Measurements on K6Na2MnW6O24·12H2O (R-3m) find a volume of 11.97 Å³/atom (diffraction). According to r2SCAN+U+rVV10, K6Na2MnW6O24·12H2O [R-3m] has a volume of 11.7 A^3/atom.

Experimentally, HfVF6 (Fm-3m) has a volume of 16.25 Å³/atom (diffraction). At the DFT (r2SCAN) level, HfVF6 [Fm-3m] shows a volume of 16.7 A^3/atom.

According to DFT (r2SCAN), MgHf2C [P63/mmc] has a volume of 18.2 A^3/atom.

At the DFT (r2SCAN) level, Ca2IrGe2 [C2/m] shows a volume of 21.4 A^3/atom.

As measured, SrZrO3 (Pnma) has a volume of 13.79 Å³/atom (diffraction). According to hybrid DFT (HSE06), orthorhombic perovskite strontium zirconate [Pnma] has a volume of 13.8 A^3/atom.

At the DFT (r2SCAN) level, ZrNb3N4 [Pm-3m] shows a volume of 11.1 A^3/atom.

At the r2SCAN+rVV10 level, Ca2BiF [P21/c] shows a volume of 25.9 A^3/atom.

According to r2SCAN+U, Mn2SbO2(PO4) [Pnma] has a volume of 13.1 A^3/atom.

According to DFT (r2SCAN), CaMgZnAs2 [P21/m] (nonmagnetic calculation) has a volume of 22.0 A^3/atom.

At the r2SCAN+U+rVV10 level, AgCoF6 [P-1] shows a volume of 12.5 A^3/atom.

Experimentally, CdGa2Te4 (I-4) has a volume of 31.32 Å³/atom (diffraction). At the r2SCAN+rVV10 level, defect chalcopyrite cadmium gallium telluride [I-4] shows a volume of 32.0 A^3/atom.

According to HSE06+D3, PbB2Se4 [I422] has a volume of 21.0 A^3/atom.

At the r2SCAN+rVV10 level, SbAsSe3 [Pnma] shows a volume of 25.8 A^3/atom.

According to DFT (r2SCAN), Y4NiMn3O12 [P-1] has a volume of 11.0 A^3/atom.

At the hybrid DFT (HSE06) level, Ca2PbSnTe4 [I-4m2] shows a volume of 33.1 A^3/atom.

According to DFT (r2SCAN), Mg4TeSe2S [I-42m] has a volume of 27.0 A^3/atom.